First-principles data

r²SCAN predicts that TiMn2Al5 intermetallic (#139) has a mean atomic volume of 15 Å^3/atom.

r²SCAN predicts that C14 MgZn2 has a mean atomic volume of 16 Å^3/atom. As measured, MgZn2 (P63/mmc) has a volume of 16.23 Å³/atom (diffraction).

r²SCAN predicts that the lithium aluminum sulfide LiAlS2 (#122) has a mean atomic volume of 20 Å^3/atom.

r2SCAN+rVV10 predicts that the indium gallium sulfide InGaS3 (#36) has a mean atomic volume of 22 Å^3/atom.

r²SCAN gives Sr3Ni2In3 (C2/m) a mean atomic volume of 27 Å^3/atom.

r2SCAN+rVV10 predicts that Cu2AlBS4 (I-4) has a mean atomic volume of 16 Å^3/atom.

r²SCAN gives the hafnium molybdenum nitride Hf5MoN6 (#12) a mean atomic volume of 11 Å^3/atom.

r2SCAN+U+rVV10 predicts that the calcium vanadium oxide Ca2VO3 (#164) has a mean atomic volume of 12 Å^3/atom.

r²SCAN predicts that YPdAg intermetallic (#51) has a mean atomic volume of 21 Å^3/atom.

r2SCAN+rVV10 predicts that CdInPS (R3m) has a mean atomic volume of 25 Å^3/atom.

r²SCAN gives the magnesium rhodium silicide Mg2Rh3Si (#65) a mean atomic volume of 14 Å^3/atom.

r²SCAN gives Ba3RhZn3 intermetallic (#63) a mean atomic volume of 33 Å^3/atom.

r2SCAN+rVV10 predicts that Al1 As1 Cd1 Te1 (#160) has a mean atomic volume of 28 Å^3/atom.

r²SCAN gives Ni3Ga4Al3 intermetallic (#229) a mean atomic volume of 14 Å^3/atom.

r2SCAN+rVV10 gives the rubidium copper zirconium telluride Rb2Cu2ZrTe4 (#21) a mean atomic volume of 31 Å^3/atom.

r²SCAN gives the calcium gallium oxide Ca6Ga7O16 (#220) a mean atomic volume of 16 Å^3/atom.

r²SCAN gives alpha-LiMgP a mean atomic volume of 18 Å^3/atom.

HSE predicts that the magnesium vanadium oxide Mg2VO3 (#71) has a mean atomic volume of 10 Å^3/atom.

r²SCAN gives B2 Fe5 Si1 (#140) a mean atomic volume of 10 Å^3/atom.

r²SCAN gives Ti2V4O9 (P-3c1) a mean atomic volume of 10 Å^3/atom.

r2SCAN+rVV10 predicts that Ge1 O5 Sr1 Zr1 (#15) has a mean atomic volume of 14 Å^3/atom.

HSE predicts that K1 O6 Sb1 Te1 (#163) has a mean atomic volume of 16 Å^3/atom.

r2SCAN+rVV10 gives Sc2RuRh intermetallic (#225) a mean atomic volume of 16 Å^3/atom.

r²SCAN gives Na3Au2Sn intermetallic (#42) a mean atomic volume of 23 Å^3/atom.

r2SCAN+rVV10 predicts that BaAs3 (C2/m) has a mean atomic volume of 27 Å^3/atom.

r²SCAN predicts that FeRu intermetallic (#51) (spin polarisation off) has a mean atomic volume of 12 Å^3/atom.

r²SCAN predicts that ordered Mn2Ga0.5Al0.5 (#12) (spin polarisation off) has a mean atomic volume of 11 Å^3/atom.

HSE predicts that CaLaAlO4 (I4mm) has a mean atomic volume of 12 Å^3/atom.

r2SCAN+rVV10 predicts that the copper magnesium indium sulfide CuMg2InS4 (#31) has a mean atomic volume of 22 Å^3/atom.

rev-vdW-DF2 gives Br4 I3 Nb3 Se1 (#156) a mean atomic volume of 28 Å^3/atom.

r²SCAN predicts that the cerium iridium silicide CeIr3Si2 (#74) has a mean atomic volume of 16 Å^3/atom. As measured, it has a volume of 16.33 Å³/atom (diffraction).

r²SCAN predicts that the molybdenum manganese boride MoMnB2 (#59) (spin polarisation off) has a mean atomic volume of 9 Å^3/atom.